r²SCAN+rVV10 gives CsAgPuSeS2 (P21/m) a mean atomic volume of 29.0 Å^3/atom. r2SCAN predicts that La2Ir3PtGa4 (P-4m2) has a mean atomic volume of 19.0 Å^3/atom. r2SCAN predicts that Sc4SeS3 (P63/mmc) has a mean atomic volume of 18.3 Å^3/atom. r2SCAN gives Hf3Zr3FeAl2 (P-62m) a mean atomic volume of 19.8 Å^3/atom. r2SCAN gives Pd7InTe2 (I4/mmm) a mean atomic volume of 18.3 Å^3/atom. r2SCAN predicts that Y2Cu2Se (R-3m) has a mean atomic volume of 21.1 Å^3/atom. r2SCAN gives Sr4CaZn (P4/mmm) a mean atomic volume of 44.5 Å^3/atom. r2SCAN gives Sc4GaCBi (Cmcm) a mean atomic volume of 20.6 Å^3/atom. r2SCAN predicts that TiPt2Au (P4/mmm) has a mean atomic volume of 15.9 Å^3/atom. r2SCAN gives NbVRu (P4/nmm) a mean atomic volume of 15.0 Å^3/atom. r²SCAN+rVV10 predicts that NbS2ICl (P-1) has a mean atomic volume of 25.2 Å^3/atom. r2SCAN predicts that Ti3BTe (P21/m) has a mean atomic volume of 15.3 Å^3/atom. r2SCAN gives CoAs2 (Pbca) a mean atomic volume of 15.2 Å^3/atom. Experimentally, CoAs2 (P21/c) has a volume of 15.42 Å³/atom (diffraction). r2SCAN predicts that CaYIn2 (P4/mmm) has a mean atomic volume of 27.3 Å^3/atom. r²SCAN+U gives Tl2Np3TeO12 (P-1) a mean atomic volume of 19.0 Å^3/atom. r2SCAN gives Ba4CaZn5 (P4/mmm) a mean atomic volume of 31.9 Å^3/atom. r2SCAN gives CaLaInGa (F-43m) a mean atomic volume of 27.8 Å^3/atom. r2SCAN gives Cu2Au3Al (Cmmm) a mean atomic volume of 14.9 Å^3/atom. r2SCAN predicts that Ca2ZnAsP (Cmc21) has a mean atomic volume of 22.7 Å^3/atom. r2SCAN predicts that W3Mo13 (Amm2) has a mean atomic volume of 15.7 Å^3/atom. r2SCAN predicts that YBi2SbO8 (Cmmm) has a mean atomic volume of 14.3 Å^3/atom. r2SCAN predicts that Co7Ir3 (Amm2) has a mean atomic volume of 12.1 Å^3/atom. r2SCAN gives HfTiPd2 (P21/m) a mean atomic volume of 16.8 Å^3/atom. r2SCAN predicts that Sr2Pd3PtSn4 (P-4m2) has a mean atomic volume of 23.2 Å^3/atom. r2SCAN predicts that NaAg2GaF8 (C2/m) has a mean atomic volume of 13.8 Å^3/atom. r²SCAN+rVV10 predicts that CdSb (Pbca) has a mean atomic volume of 28.8 Å^3/atom. In the lab, it shows a volume of 28.46 Å³/atom (diffraction). r²SCAN+U+rVV10 gives RbAgCrBr6 (P312) a mean atomic volume of 33.1 Å^3/atom. r2SCAN predicts that Cr2Co3Zn (P4/mmm) has a mean atomic volume of 11.4 Å^3/atom. r2SCAN predicts that SrPd9Ga2 (I41/amd) has a mean atomic volume of 16.7 Å^3/atom. r2SCAN gives SrCu3Rh4O12 (Im-3) a mean atomic volume of 10.2 Å^3/atom. r²SCAN+rVV10 gives Zn2SbBr (I-42d) a mean atomic volume of 27.8 Å^3/atom. r²SCAN+U gives CuFeCrO4 (P4122) a mean atomic volume of 10.4 Å^3/atom.